Computed values

A sheet of BiSbIBr5 was studied in MACE-MPA-0 (machine-learned potential), where its E_form equals -0.84 eV/atom. Within PBEsol, tetragonal tungsten(VI) oxide (space group P4/nmm, tetragonal) is found to have an E_form of -2.19 eV/atom. When WO3 (P21/c) is measured, the formation enthalpy is -842.9 kJ/mol.